How well do first-principles methods describe fluorite-type GdH2?

Formation energy. Calculations give -0.742 eV/atom with r2SCAN and -0.668 eV/atom with PBE. In the lab it is -45.5 kcal/mol, or -0.658 eV/atom (formation enthalpy, 298 K) and -196.2 kJ/mol, or -0.6778 eV/atom (formation enthalpy, single crystal, 298 K).

Density. Calculations give 7.16 g/cm³ with r2SCAN and 7.11 g/cm³ with PBE. In the lab it is 7.08 g/cm³.

Volume. Calculations give 12.31 Å³/atom with r2SCAN and 12.4 Å³/atom with PBE. Experiment gives 12.43 Å³/atom (diffraction).